With LDA, we obtain for carbon [R-3m] a V/N of 8.8 Å^3/atom. Measurements on C (Fd-3m) find a volume of 5.67 Å³/atom (diffraction).
Calculations on magnesium metagermanate [C2/m] with GGA-PBEsol yield a unit-cell edge length a of 12.63 Å, a lattice parameter b of 3.037 Å, a c-axis lattice parameter of 5.796 Å, a density of 4.425 g/cm³, an avg. NN distance r_NN of 1.805 Å and a β angle of the conventional unit cell of 101.9 degrees. Measurements on MgGeO3 (ilmenite, R-3) find a density of 4.97 g/cm³.
Calculations on a freestanding sheet of InSbSe3 [R3m] (1 layer) with PBE+D3(BJ) (remark: doubtful) yield an electron affinity (EA) of 4.58 eV.
With LAK, we obtain for Hf_Ta in tantalum pentoxide [Cmmm] (1 in 8) a calculated largest spacing between adjacent energy levels near the Fermi level of 3.036 eV and a calculated ε(lowest unoccupied) − ε(highest occupied) of 0.000 eV. Experimentally, undoped Ta2O5 (phase not stated) has a band gap of 4.0 eV (approximate).
With PBE0@PBE, we obtain for a freestanding sheet of Zr2Se3S3 [Pm] (2 layers) a calculated direct band gap of 1.932 eV.
Calculations on a sheet of GeSb2SeTe3 [R3m] (1 layer) with r2SCAN+SOC (remark: doubtful) yield an ionization potential of 5.91 eV.
With HSE06@PBE, we obtain for AlYO3 [P3m1] a calculated band-gap energy of 4.85 eV.
Calculations on a neutral Ir vacancy in fcc Ir [Fm-3m] (27-atom cell, from the pure elements) with GGA-PBEsol (remark: doubtful) yield an energy of formation of 2.38 eV. In experiments on Ir (Fm-3m), the vacancy formation energy is 1.97 eV.
With GGA-PBEsol, we obtain for Ba2ZrHfO6 [P4/mmm] a calculated band-gap energy of 3.33 eV.
Calculations on F_i^0 in PbAl2S4 [Cccm] (28-atom cell) with GGA-PBE (remark: doubtful: the moment doesn't fit the electron count, so bands are partly filled on this k-mesh) yield a total spin moment m_s of the cell of 0.778 μ_B and a maximum local spin moment of 0.180 μ_B.
Calculations on a freestanding sheet of ZrPtS2Se2 [Pm] (2 layers) with PBE+D3(BJ) (remark: doubtful) yield an ionization potential of 4.91 eV.
Calculations on a (110) slab of CsCl-type LiAg (13.4 Å film) with revPBE yield a γ_surf of 0.63 J m⁻².
With GGA-PBE, we obtain for Na2NbSbO6 [R3] a static relative permittivity of 11.8.
With LDA, we obtain for a (100) slab of tetragonal diiron arsenide (5.5 Å film) a DOS within ~0.2 eV of E_F of 0.981 states/eV per atom, a degree of spin polarisation around E_F of -32.31 % and a maximum local spin moment of 2.599 μ_B.
Calculations on Zn_In^0 (5-fold site) in CdZn2In2O6 [R3m] (44-atom cell, from the pure elements) with optB88-vdW (remark: doubtful: it includes the strain energy of another functional's geometry) yield an energy of formation of 1.09 eV.
Calculations on the (100) surface of Cu3Sn [Pmmn] (6.5 Å film) with GGA-PBE yield a DOS within ~0.2 eV of E_F of 0.375 states/eV per atom.
With SevenNet-l3i5 (machine-learned potential), we obtain for a neutral Cd vacancy (next to 4 Se) in BeCd3S2Se2 [P3m1] (32-atom cell, from the pure elements) an energy of formation of 2.42 eV.
Calculations on the (100) surface of ZrO2 [P42/nmc] (7.2 Å film) with HSE06@PBE yield a calculated band-gap energy of 5.40 eV. As measured, bulk ZrO2 (tetragonal, P42/nmc) has a band gap of 5.8 eV.
Calculations on BeBrCl [Ima2] with r2SCAN+D3(BJ) yield a density of 2.841 g/cm³, an avg. NN distance r_NN of 2.080 Å, a unit-cell edge length a of 5.358 Å, a lattice parameter b of 5.409 Å, a c-axis lattice parameter of 10.03 Å and an avg. distance from Br to its 2 NNs of 2.190 Å.
With GGA-PBEsol, we obtain for Cs3Cu2AuZr3N6 [C222] a formation energy per atom of -0.55 eV/atom.
With GGA-PBEsol, we obtain for In_Pt (next to 2 S and 4 Se) in Pt2SSe3 [Pm] (12.5% In) a DOS within ~0.4 eV of E_F of 0.248 states/eV per atom.
With SevenNet-0 (machine-learned potential), we obtain for HfZrTiSiO8 [P2] a θ_D from elastic constants of 431.5 K.
With r²SCAN, we obtain for V_Pt^0 (site 1 of 3) in PdPtGe [P1] (27-atom cell, from the pure elements) (remark: doubtful: it includes the strain energy of another functional's geometry) an energy of formation of 0.54 eV.
With SevenNet-0 (machine-learned potential), we obtain for a (11-20) slab of Pb3Sn2S2Se3 [R-3m] (4.3 Å film) a γ_surf of 0.12 J m⁻².